Q: What does LDA give for NbPtMo2Se8 [Pmm2]?
A: The average DOS within approximately ±0.4 eV of the Fermi level is 0.562 states/eV per atom.

Q: What does PBEsol+D3 give for zinc-blende mercury(II) sulfide (uniaxial [001] strain of -1%) (remark: doubtful: the differences between the cells may be largely numerical noise or rounding)?
A: The lowest optical phonon frequency at Γ (imaginary shown as negative) is 213.5 cm⁻¹.

Q: What does r2SCAN give for tetragonal lead(IV) fluoride [I41/amd, #141]?
A: The lowest optical phonon frequency at Γ (imaginary shown as negative) is 78.97 cm⁻¹, the direction-averaged optical dielectric constant is 3.052 and the directionally averaged long-wavelength refractive index is 1.747.

Task: estimate the rev-vdW-DF2 result for 2H-WSe2 [P63/mmc] (+0.5% uniaxial strain along [11-20]).
Answer: cell volume per atom 20.6 A^3/atom
Experimentally, unstrained WSe2 (P63/mmc) has a volume of 20.15 Å³/atom (diffraction).

Task: estimate the AM05 result for hexagonal LaSbAs [P-6m2, #187] (remark: doubtful).
Answer: Fermi velocity averaged over the Fermi surface 6.781 10⁵ m/s

Task: estimate the HSE06 result for monoclinic Zn4SSeTe2 [Cm, #8].
Answer: computed band gap Eg 1.36 eV

Task: estimate the HSE06 result for Na3PSe4 [Pmn21] (on the lattice of Ag3PSe4).
Answer: computed band gap Eg 2.46 eV

Task: estimate the B3PW91 result for orthorhombic CuScBaS3 [Cmcm, #63].
Answer: computed band gap Eg 2.17 eV
When CuScBaS3 (Cmcm) is measured, the optical gap is 2.06 eV (at an unstated temperature, by diffuse reflectance, on a powder).

Task: estimate the r2SCAN result for monoclinic Zn2CdMg2PbSe6 [Cm, #8] (remark: doubtful: the cell and its end members may not have kept one structure).
Answer: formation energy referenced to the Cm phases of PbCd3Zn2Se6 and PbMg3Zn2Se6 -2.417 meV per atom

Task: estimate the HSEsol+SOC result for LaHfNi2Ge2 [P-3m1].
Answer: computed band gap Eg 0.00 eV

Q: What does WC give for orthorhombic AlAg2 [Cmmm, #65]?
A: The cell volume per atom is 16.4 A^3/atom.

Q: What does PET-MAD-S 1.6 (machine-learned potential) give for orthorhombic CdZnCl4 [P2221, #17] (remark: without LO-TO splitting)?
A: The highest optical phonon frequency at Γ is 299 cm⁻¹.

Task: estimate the PBEsol result for monoclinic Sn3La4Ge [Cm, #8].
Answer: longitudinal acoustic velocity (polycrystalline average) 4.006 km/s, speed of sound (shear waves, polycrystal) 2.245 km/s and elastic-constant Debye temperature TD 240.1 K

Q: What does MACE-MPA-0 (machine-learned potential) give for hexagonal Au3Ni2Ti3 [P-62m, #189]?
A: The cell volume per atom is 15.5 A^3/atom.

Q: What does SevenNet-l3i5 (machine-learned potential) give for tetragonal VZrAs [I4/mmm, #139]?
A: The stiffness matrix element C44 is 64.97 GPa and the Poisson's ratio (Voigt–Reuss–Hill average) is 0.324.

Q: What does WC give for tetragonal B3As2Sb [I-4m2, #119] (under biaxial strain of +1% in the (001) plane)?
A: The strain energy per atom is 2.338 meV per atom and the mean in-plane stress (negative in compression) is 2.604 GPa.

Q: What does r²SCAN+D4 give for orthorhombic Au4K2Rb4BrCl [Imm2, #44] (remark: doubtful: it includes the strain energy of another functional's geometry)?
A: The E_form is -0.88 eV per atom.

Q: What does PBEsol give for monoclinic lutetium scandium oxide [P21/m, #11] (remark: without LO-TO splitting)?
A: The highest optical phonon frequency at Γ is 602 cm⁻¹.

Q: What does PBEsol give for orthorhombic NiCo3Rh2Ti2 [Fmmm, #69]?
A: The average DOS within approximately ±0.4 eV of the Fermi level is 1.187 states/eV per atom, the isotropic shear modulus μ (Hill approximation) is 128.0 GPa, the Young's modulus E in the Hill approximation is 326.3 GPa, the frequency of the highest optical mode at Γ in the computed cell is 293.4 cm⁻¹, the formation energy referenced to the P4/mmm phases of TiRhCo2 and TiRhNi2 is 5.81 meV per atom and the Poisson's ratio (Voigt–Reuss–Hill average) is 0.275.

Q: What does PBEsol give for tetragonal Al2GaP2As [I-4m2, #119] (uniaxial [110] strain of +3%)?
A: The strain energy per atom is 4.978 meV per atom and the σ (uniaxial, tension positive) is 2.636 GPa.

Q: What does r2SCAN give for tetragonal CdAgY4 [P4/mmm, #123]?
A: The out-of-plane (c-axis) ρλ product is 21.64 10⁻¹⁶ Ω m².

Task: estimate the SG4 result for tetragonal Al5Pd [I4/mcm, #140].
Answer: average DOS within approximately ±0.4 eV of the Fermi level 0.279 states/eV per atom

Task: estimate the PBEsol result for monoclinic Pb4As2ClBr [P2/m, #10].
Answer: isotropic shear modulus μ (Hill approximation) 20.14 GPa, Young's modulus E in the Hill approximation 52.19 GPa, Poisson's ratio (Voigt–Reuss–Hill average) 0.296, longitudinal acoustic velocity (polycrystalline average) 2.978 km/s, speed of sound (shear waves, polycrystal) 1.604 km/s and elastic-constant Debye temperature TD 173.5 K

Q: What does HSE06 give for orthorhombic GaInPSb [P2221, #17]?
A: The E_form is -0.25 eV per atom.